Calculated properties

Formula & Space group & System & experiment & Method & Remark & Calculated E$_g$ (direct) [eV] \\
\hline
Li$_2$In$_2$SiSe$_6$ & Cc, No. 9 & r2SCAN+rVV10 optimized structure & optical gap = 2.54 eV (at an unstated temperature) & LC-ωPBE & - & 7.11 \\
Pb3(B3O7)(NO3) & Pnma & on the r2SCAN structure & - & PBE0 & - & 5.23 \\
erbium ferrite & Pnma, No. 62 & - & ErFeO3 (Pnma): band gap = 2.1 eV (nanostructure) & HSE06+D3 & 4f levels left out & 3.64 \\
elpasolite caesium sodium bismuth chloride & - & - & - & PBE+D3 & - & 3.90 \\
Ba$_4$Ga$_4$SnSe$_{12}$ & P-42$_1$c, No. 114 & - & band gap = 2.16 eV (tetragonal) & r2SCANh & - & 2.53 \\
K$_2$Sn$_2$S$_5$ & C2/c, No. 15 & r2SCAN+rVV10 optimized structure & - & QSGW & - & 3.45 \\
brucite MDH & - & - & - & HSE & - & 6.15 \\
CaV2O6 & C2/m & on the r2SCAN structure & - & LC-ωPBE & - & 10.21 \\